Simulation summary

DFT-PBE gives AgCrHfS4 in P2/m (+1.6% uniaxial strain along [100]) a net magnetization of 0.43 μ_B/atom.
DFT-PBEsol predicts that TaNbCo4 in P-6m2 (+1% biaxial strain in the (0001) plane) (remark: doubtful) has a net magnetization of 0.25 μ_B/atom.
DFT-r2SCAN predicts that AlB2-type CrB2 in P6/mmm (at 16 GPa) has a net magnetization of 0.64 μ_B/atom.
WC predicts that Al1 Mn1 in Pm3̄m (in the MnPt lattice) has a net magnetization of 1.32 μ_B/atom.
PBE+U gives Eu1 Hg1 S4 Sn1 in Pnn2 a net magnetization of 1.00 μ_B/atom.
DFT-PBEsol predicts that Cd1 Fe1 O2 in P4/mmm has a net magnetization of 0.81 μ_B/atom.
DFT (LDA) predicts that FeNiB2 in Imma (+3% biaxial strain in the (001) plane) has a net magnetization of 0.17 μ_B/atom.
DFT-PBE predicts that Co2 Fe1 Mn2 in I4/mmm has a net magnetization of 0.79 μ_B/atom.
DFT-r2SCAN predicts that Fe3 Ni2 in C2/m has a net magnetization of 1.96 μ_B/atom. Experiment gives Fe0.6Ni0.4 (alloy, Fm-3m) a saturation moment per atom of 1.673 μB (5 K, SQUID magnetometry).
PBE+U gives Ba1 Co2 O8 Si2 in P1 a net magnetization of 0.61 μ_B/atom.
r²SCAN+rVV10 predicts that CsCl-type CoFe has a net magnetization of 2.40 μ_B/atom. As measured, CoFe (Pm-3m) has a saturation moment per atom of 2.5 μB (0 K).
vdW-DF gives Br2 Cu3 O4 Sr2 in I4/mmm (uniaxial strain ∥ [001]: +1%, transverse dimensions constant) a net magnetization of 0.00 μ_B/atom.